[PET-OMat-S (machine-learned potential)] alpha-trisilicon tetranitride: volume per atom = 10.7 Å^3/atom; vs experiment: volume = 10.49 Å³/atom (diffraction)
[GGA-PBE] tetragonal MoSe6Te (P4/mmm): volume per atom = 36.0 Å^3/atom